Relaxed structures from a DFT study of interstitial As in BN (F-43m)

They can include metastable forms and reference structures, such as a clean host or a free molecule. Learned potentials proposed many of the starting structures, and made any amorphous part.

A periodic cell (AsB64N64, charge -3), relaxed in r2SCAN with forces of up to 0.54 eV/Å left:
129
Lattice="-7.2194 0 7.2194 0 7.2194 7.2194 -7.2194 7.2194 0" pbc="T T T"
B -3.615 5.401 1.816
B -5.43 7.205 1.815
B -7.214 9.001 1.807
N -2.69 2.731 2.687
N -4.519 4.502 2.713
N -6.327 6.3 2.717
N -8.103 8.119 2.696
B -3.413 0.323 3.426
B -3.602 3.603 3.602
B -0.038 3.57 3.601
B -5.425 5.398 3.611
B -1.809 5.4 3.612
B -7.221 7.212 3.607
B -3.615 7.208 3.613
B -5.429 9.011 3.607
B -8.93 9.088 3.592
N -4.296 0.197 4.407
N -4.505 2.703 4.503
N -6.321 4.497 4.517
N -2.712 4.503 4.519
N -8.118 6.303 4.518
N -4.519 6.304 4.518
N -6.324 8.111 4.52
N -9.705 8.262 4.485
N -8.103 9.941 4.516
B -5.34 0.286 5.345
B -5.417 3.589 5.422
B -7.219 5.398 5.428
B -3.612 5.398 5.428
B -9.006 7.239 5.405
B -5.425 7.211 5.428
B -1.808 7.205 5.434
B -10.792 9.018 5.418
B -7.225 9.017 5.434
B -3.61 9.011 5.433
B -9.035 10.817 5.439
B -5.444 10.774 5.455
B -7.266 12.609 5.491
B -10.627 5.172 5.642
N -6.326 2.697 6.323
N -8.114 4.497 6.322
N -4.517 4.497 6.318
N -9.893 6.315 6.346
N -6.322 6.307 6.318
N -2.717 6.3 6.325
N -8.118 8.116 6.33
N -4.521 8.11 6.323
N -9.925 9.93 6.334
N -6.339 9.901 6.339
N -8.169 11.695 6.348
N -11.737 8.193 6.43
B -7.218 3.601 7.21
B -9.018 5.413 7.227
B -5.426 5.396 7.213
B -10.854 7.213 7.226
B -7.224 7.217 7.218
B -3.61 7.21 7.22
B -9.037 9.012 7.225
B -5.43 9.013 7.224
B -1.803 9.001 7.215
B -10.835 10.816 7.225
B -7.242 10.812 7.239
B -9.052 12.612 7.247
B -12.646 9.022 7.259
B -3.61 10.783 7.264
B -5.482 12.609 7.269
B -7.259 14.389 7.264
N -8.121 2.698 8.118
N -9.925 4.506 8.133
N -6.328 4.497 8.105
N -11.748 6.299 8.135
N -8.131 6.31 8.12
N -4.52 6.303 8.116
N -13.552 8.104 8.14
N -9.933 8.107 8.134
N -6.335 8.115 8.115
N -2.703 8.118 8.107
N -11.744 9.909 8.126
N -8.142 9.91 8.14
N -4.519 9.931 8.116
N -9.948 11.719 8.142
N -6.348 11.693 8.172
N -8.181 13.523 8.18
B -9.027 3.619 9.028
B -7.241 5.412 9.01
B -9.036 7.21 9.036
B -5.408 7.232 9.008
B -10.836 9.005 9.037
B -7.231 9.012 9.04
B -3.605 9.071 8.957
B -12.647 10.782 9.001
B -5.435 10.818 9.043
B -9.041 14.43 9.046
B -9.045 10.817 9.05
B -10.853 12.621 9.051
B -7.248 12.613 9.058
N -4.505 8.235 9.74
N -11.755 11.64 9.85
N -8.137 4.506 9.918
N -9.935 6.306 9.934
N -6.364 6.317 9.872
N -11.74 8.106 9.934
N -8.137 8.107 9.93
N -13.549 9.896 9.918
N -9.936 9.901 9.934
N -6.337 9.931 9.924
N -8.143 11.719 9.948
N -9.949 13.54 9.949
B -5.647 5.175 10.589
B -7.228 7.21 10.846
B -9.033 9.004 10.833
B -5.421 9.03 10.789
B -10.829 10.8 10.825
B -7.23 10.817 10.834
B -9.047 12.621 10.853
N -8.131 6.3 11.747
N -9.935 8.106 11.74
N -6.411 8.185 11.721
N -11.742 9.909 11.742
N -8.125 9.906 11.742
N -13.652 11.617 11.733
N -9.858 11.639 11.759
As -11.975 13.095 11.944
B -7.249 9.018 12.646
B -8.998 10.78 12.651
N -8.136 8.103 13.55
N -9.922 9.895 13.551
N -11.733 11.61 13.66
N -13.715 13.428 13.721

A periodic cell (AsB64N64, charge +1), relaxed in r2SCAN with forces of up to 0.34 eV/Å left:
129
Lattice="-7.2194 0 7.2194 0 7.2194 7.2194 -7.2194 7.2194 0" pbc="T T T"
B -3.61 1.811 1.836
B -5.411 3.609 1.801
B -9.058 7.154 1.986
N -2.683 2.698 2.691
N -4.504 4.507 2.688
N -6.316 6.329 2.677
N -8.096 8.104 2.719
B -5.375 1.81 3.574
B -7.202 3.588 3.624
B -3.593 3.607 3.591
B -9.006 5.383 3.64
B -5.418 5.409 3.585
B -10.817 7.213 3.625
B -7.195 7.21 3.62
B -3.627 7.209 3.581
B -9.005 9.026 3.616
N -4.481 2.712 4.49
N -6.303 4.513 4.494
N -2.704 4.494 4.488
N -8.104 6.307 4.513
N -4.53 6.298 4.484
N -9.903 8.119 4.506
N -6.306 8.117 4.511
N -8.109 9.923 4.507
B -2.025 7.138 5.311
B -12.532 7.203 5.335
B -6.981 1.834 5.415
B -8.999 3.596 5.424
B -5.367 3.652 5.395
B -10.798 5.401 5.423
B -7.202 5.407 5.411
B -3.653 5.364 5.385
B -0.023 5.399 5.396
B -9.002 7.215 5.417
B -5.415 7.203 5.404
B -10.791 9.037 5.4
B -7.209 9.019 5.416
B -3.64 9.017 5.39
B -9.018 10.821 5.402
B -5.417 10.83 5.418
N -6.197 2.81 6.319
N -8.102 4.508 6.315
N -4.503 4.504 6.307
N -2.815 6.209 6.281
N -9.903 6.312 6.316
N -6.308 6.307 6.314
N -11.675 8.136 6.312
N -8.107 8.117 6.316
N -4.517 8.107 6.312
N -9.906 9.927 6.31
N -6.311 9.924 6.317
N -8.129 11.721 6.314
As -6.913 0.536 6.896
B -10.846 3.629 7.217
B -7.18 3.633 7.206
B -12.608 5.401 7.225
B -9.004 5.41 7.219
B -5.41 5.401 7.217
B -10.792 7.22 7.223
B -7.208 7.212 7.22
B -3.665 7.161 7.196
B -9.006 9.021 7.22
B -5.413 9.015 7.22
B -10.804 10.833 7.222
B -7.218 10.823 7.218
B -9.115 12.529 7.214
B -12.456 9.151 7.267
B -1.305 7.438 7.579
N -8.098 2.693 8.073
N -9.915 4.507 8.111
N -6.301 4.512 8.13
N -11.71 6.322 8.115
N -8.107 6.311 8.121
N -4.521 6.297 8.131
N -9.902 8.122 8.127
N -6.308 8.114 8.122
N -8.111 9.922 8.124
N -4.503 9.917 8.119
N -9.954 11.682 8.134
N -6.318 11.737 8.109
N -2.728 8.077 8.155
N -11.639 9.984 8.155
N -8.329 13.363 8.193
N -13.246 8.31 8.304
B -9.008 3.608 9.007
B -10.813 5.407 9.016
B -7.207 5.411 9.026
B -9.008 7.211 9.026
B -5.412 7.212 9.027
B -7.209 9.018 9.026
B -12.61 10.847 9.044
B -9.014 10.81 9.04
B -10.839 12.607 9.035
B -7.226 12.621 9.021
B -12.551 7.235 9.068
B -10.778 9.029 9.053
B -14.389 9.056 9.056
N -8.113 4.502 9.913
N -9.921 6.305 9.911
N -6.309 6.311 9.932
N -8.108 8.113 9.93
N -4.488 8.114 9.917
N -6.302 9.923 9.918
N -11.722 11.729 9.946
N -8.109 11.708 9.945
N -11.693 8.122 9.951
N -9.894 9.92 9.955
N -13.525 9.955 9.952
N -9.951 13.504 9.983
B -9.023 5.4 10.809
B -7.212 7.22 10.825
B -12.621 9.026 10.841
B -9.007 8.995 10.85
B -14.43 10.836 10.835
B -10.813 10.819 10.844
B -12.627 12.628 10.831
N -8.14 6.315 11.722
N -10.003 8.103 11.656
N -6.231 8.115 11.668
N -11.739 9.932 11.732
N -13.539 11.733 11.731
N -9.903 11.711 11.745
N -11.685 13.519 11.717
N -8.079 9.876 11.782
N -13.443 13.46 13.447
N -8.728 8.017 13.475
N -9.989 9.973 13.519
N -11.727 11.735 13.537
B -9.149 9.117 14.38
